columbite-type calcium metaniobate by MS2 → average volume per atom 13 Å^3/atom; vs lab value: volume 12.41 Å³/atom (diffraction)
Heusler Co2FeGe by DFT (LDA) → average volume per atom 11 Å^3/atom
B1 calcium sulphide by optB86b-vdW → average volume per atom 23 Å^3/atom; vs lab value: volume 23.03 Å³/atom (diffraction)
CsBiGeS4 (P21/c) by DFT-PBEsol → average volume per atom 28 Å^3/atom; vs lab value: volume 28.72 Å³/atom (153 K, diffraction)
weissbergite (thallium antimony sulfide) (P-1, No. 2) by HSEsol → average volume per atom 26 Å^3/atom; vs lab value: volume 26.66 Å³/atom (diffraction)
vacancy-ordered double perovskite cesium tin(IV) bromide (Fm-3m, No. 225) by DFT-r2SCAN → average volume per atom 37 Å^3/atom
trigonal Ba3Bi2TeO9 (P-3c1, No. 165) by vdW-DF3-opt2 → average volume per atom 17 Å^3/atom; vs lab value: volume 16.41 Å³/atom (diffraction)
tetragonal manganese distannide (I4/mcm, No. 140) by SCAN → average volume per atom 21 Å^3/atom; vs lab value: volume 19.94 Å³/atom (157 K, diffraction)
orthorhombic potassium silver vanadium oxide (KAg11V4O16) (Pbca, No. 61) by DFT (LDA) → average volume per atom 13 Å^3/atom
pyrite-type manganese disulfide by DFT-HSE06 → average volume per atom 19 Å^3/atom; vs lab value: volume 18.76 Å³/atom (diffraction)
hexagonal BaTiSi3O9 (P-6c2, No. 188) by revPBE+D3 → average volume per atom 14 Å^3/atom; vs lab value: volume 13.31 Å³/atom (diffraction)
monoclinic Li2In2SiSe6 (Cc, No. 9) by DFT-r2SCAN → average volume per atom 26 Å^3/atom; vs lab value: volume 25.07 Å³/atom (296 K, diffraction)
cubic intermetallic TiRh3 (Pm-3m, No. 221) by BEEF-vdW → average volume per atom 14 Å^3/atom; vs lab value: volume 13.96 Å³/atom (diffraction)
Ga2Sn2S5 (Pna21) by OFR2 → average volume per atom 23 Å^3/atom; vs lab value: volume 23.33 Å³/atom (diffraction)
scheelite strontium tungstate by rVV10 → average volume per atom 15 Å^3/atom
cubic Laves phase ytterbium dialuminide by r2SCAN+D4 → average volume per atom 20 Å^3/atom
KB6 (Pm-3m) by DFT-HSE06 → average volume per atom 11 Å^3/atom
cubic intermetallic GdPd3 (Pm-3m, No. 221) by vdW-DF-cx → average volume per atom 17 Å^3/atom; vs lab value: volume 16.98 Å³/atom (diffraction)
TiCoSn (F-43m) by LAK → average volume per atom 19 Å^3/atom; vs lab value: volume 18.08 Å³/atom (diffraction)
hexagonal gadolinium silver germanide (GdAgGe) (P-62m, No. 189) by vdW-DF2 → average volume per atom 24 Å^3/atom; vs lab value: volume 20.92 Å³/atom (diffraction)
B2 GdRh by AM05 → average volume per atom 20 Å^3/atom; vs lab value: volume 20.27 Å³/atom (diffraction)
pyrite-type RhSe2 (Pa-3) by LAK → average volume per atom 20 Å^3/atom; vs lab value: volume 17.84 Å³/atom (diffraction)
cubic copper cadmium titanium oxide (Cu3CdTi4O12) (Im-3, No. 204) by DFT-PBE → average volume per atom 10 Å^3/atom; vs lab value: volume 10.09 Å³/atom (diffraction)
tetragonal intermetallic ScAg2 (I4/mmm, No. 139) by vdW-DF3-opt2 → average volume per atom 18 Å^3/atom
Ru2Si3 (Pbcn) by DFT-r2SCAN → average volume per atom 14 Å^3/atom; vs lab value: volume 13.45 Å³/atom (diffraction)
rhombohedral cesium germanium trichloride by DFT-HSE06 → average volume per atom 34 Å^3/atom
fcc aluminum by SCAN → average volume per atom 16 Å^3/atom; vs lab value: volume 16.60 Å³/atom (diffraction)
monoclinic Cs2ZnGe3S8 (P2_1/c, No. 14) by r2SCAN-L (remark: it relaxed far from the starting structure) → average volume per atom 28 Å^3/atom; vs lab value: volume 27.55 Å³/atom (293 K, diffraction)
double perovskite Ba2MgWO6 (Fm-3m) by optB86b-vdW → average volume per atom 13 Å^3/atom; vs lab value: volume 13.32 Å³/atom (diffraction)
cerussite (PbCO3) (Pnma) by revPBE+D3 (remark: D3 may have made this false) → average volume per atom 14 Å^3/atom; vs lab value: volume 13.54 Å³/atom (diffraction)
FeGe(OH)6 (P1) by vdW-DF-cx → average volume per atom 7 Å^3/atom
Cs2CrO4 (Pnma) by r2SCAN+D3 → average volume per atom 21 Å^3/atom; vs lab value: volume 20.71 Å³/atom (diffraction)